As measured, CrPt3 (Pm-3m) has a saturation moment per atom of 0.545 μB (Cu3Au type, 0 K, ordered state). L12 CrPt₃ (space group Pm3̄m) was studied in revTPSS, where its total magnetic moment per atom equals 0.68 Bohr magnetons per atom.

the sodium vanadium oxide NaV₂O₄ (space group C2/c) was studied in optB88-vdW, where its calculated energy band gap equals 0.00 eV.

corundum-type Cr₂O₃ was studied in RPBE (remark: the highest of several in any direction), where its ωLO(Γ) equals 625 cm-1.

Experiment gives KSbSe2 (P-1) a volume of 30.48 Å³/atom (diffraction). KSbSe₂ (space group P1̄) was studied in PBE+D3, where its average volume per atom equals 29.7 Å^3/atom.

Experiment gives BiNaO3 (R-3) a volume of 14.31 Å³/atom (diffraction). ilmenite BiNaO₃ was studied in vdW-DF-cx, where its average volume per atom equals 14.7 Å^3/atom.

When ClO3PbV (Pnma) is measured, the band gap is 2.25 eV (powder, diffuse reflectance). ClO₃PbV (space group Pnma) was studied in revPBE+D3, where its calculated smallest direct band-gap energy Eg,dir equals 2.23 eV.

When CdS (P63mc) is measured, the shear modulus is 15 GPa (hexagonal, 293 K, polycrystal average from single-crystal data), the Young's modulus is 42 GPa (hexagonal, polycrystal, 293 K), the Poisson's ratio is 0.38 (hexagonal, polycrystal, 293 K), the C11 is 90.7 GPa, the C12 is 52.08 GPa (wurtzite, single crystal, 300 K, adiabatic) and the C13 is 46.16 GPa (hexagonal, single crystal, 298 K). Within rev-vdW-DF2, wurtzite CdS (space group P63mc) is found to have a modulus of elasticity in shear (isotropic) of 15.7 GPa, a polycrystalline elastic modulus E of 43.1 GPa, a Poisson coefficient ν in the isotropic approximation of 0.374, a single-crystal elastic constant C11 of 78.9 GPa, a single-crystal elastic constant C12 of 49.1 GPa and a single-crystal elastic constant C13 of 41.8 GPa.

natalyite (NaO₆Si₂V) was studied in r2SCAN+U, where its local spin moment on V equals 1.52 μ_B.

When O3W (P21/c) is measured, the formation enthalpy is -2.179 eV/atom (298 K). monoclinic O₃W (space group P2₁/c) was studied in hybrid DFT (HSE06), where its E_f equals -2.12 eV/atom.

When CaS (Fm-3m) is measured, the formation enthalpy is -482 kJ/mol (cubic). rock-salt CaS was studied in SCAN, where its E_f equals -2.47 eV/atom.

In the lab, Li2B4O7 (I41cd) shows a static permittivity of 9.5 (single crystal, (110) cut, <001> propagation SAW substrate). Li2B4O7 (space group I41cd) was studied in r2SCANh, where its low-frequency dielectric constant equals 6.1.

As measured, Sr3Cr2O8 (monoclinic, orbitally ordered, C2/c) has a saturation moment per atom of 0.1515 μB (single crystal, in a saturating field, 1.5 K, pulsed high-field magnetisation). Within r2SCAN+D4, the strontium chromium oxide Sr₃Cr₂O₈ (space group R3̄m) is found to have a total magnetic moment per atom of 0.15 Bohr magnetons per atom.